Simulation summary

Crystal; Functional; Calculated band gap [eV]; lab value
gallium(III) antimonide; HSE06; 0.8; band gap = 0.8 eV (80 K, optical absorption edge)